Calculations on Ba3Cr2O8 (R-3m) with HSEsol yield a spin moment of Cr of 0.74 μB.
With r2SCAN0, we obtain for mcconnellite (CuCrO$_{2}$) a spin moment of Cr of 2.48 μB. In the lab, it shows an ordered moment of 2.8 μB (single crystal, for Cr, 5 K, neutron diffraction).
Calculations on ZnCr2Se4 (Fd-3m) with r2SCAN+D4 yield a spin moment of Cr of 2.90 μB. In experiments on it, the ordered moment is 3 μB (for Cr, 4.2 K).
With DFT (LDA), we obtain for Cr3B4 (Immm) a spin moment of Cr of 0.00 μB.
With r2SCAN+D3, we obtain for Sr$_{3}$Cr$_{2}$O$_{8}$ (R$\bar{3}$m) a spin moment of Cr of 0.75 μB.
With revPBE+D3, we obtain for spinel CdCr$_{2}$O$_{4}$ (Fd$\bar{3}$m) a spin moment of Cr of 2.38 μB.
Calculations on Cr$_{5}$B$_{3}$ (I4/mcm) with optB88-vdW yield a spin moment of Cr of 0.00 μB.
Calculations on Cr$_{2}$(SO$_{4}$)$_{3}$ (R$\bar{3}$) with optB88-vdW yield a spin moment of Cr of 2.37 μB.
Calculations on eskolaite (Cr$_{2}$O$_{3}$) with HSEsol yield a spin moment of Cr of 2.39 μB. Experiment gives it an ordered moment of 2.76 μB (for Cr, extrapolated to 0 K).
Calculations on NaCrSi$_{2}$O$_{6}$ (C2/c) with SCAN yield a spin moment of Cr of 2.38 μB. In the lab, it shows an ordered moment of 2.3 μB (for Cr).
Calculations on Cr$_{2}$GeC MAX phase with SCAN yield a spin moment of Cr of 1.96 μB.
Calculations on Cr3Ir (Pm-3n) with rev-vdW-DF2 yield a spin moment of Cr of 0.82 μB.